Computed values

Q: What does HSE06 give for AlCdMgSi2N5 (space group P2_1)?
A: The calculated band gap is 3.9 eV.

Q: What does HSE06 give for CaAl2O4 (space group Pnma)?
A: The calculated band gap is 6.0 eV.

Q: What does HSE06 give for GaHg2CuS4 (space group I-42m)?
A: The calculated band gap is 1.0 eV.

Task: estimate the r2SCAN result for ZnSrSbF (space group P4/nmm).
Answer: calculated band gap 0.2 eV

Task: estimate the r2SCAN result for Al2PdIr3RhZr2KSbAs (space group P3m1).
Answer: calculated band gap 0.0 eV

Task: estimate the G0W0 with spin-orbit coupling result for SnO2 (space group Pbcn).
Answer: calculated band gap 3.6 eV
Experimentally, SnO2 (rutile, P42/mnm) has a band gap of 3.8 eV (powder, UV-vis-NIR diffuse reflectance).

Task: estimate the HSE06 result for Ca3TeO6 (space group R-3).
Answer: calculated band gap 5.0 eV

Q: What does r²SCAN+rVV10 give for ordered Cs0.5Rb0.5In0.5Al0.5Se2 (space group P4/nbm)?
A: The calculated band gap is 2.4 eV.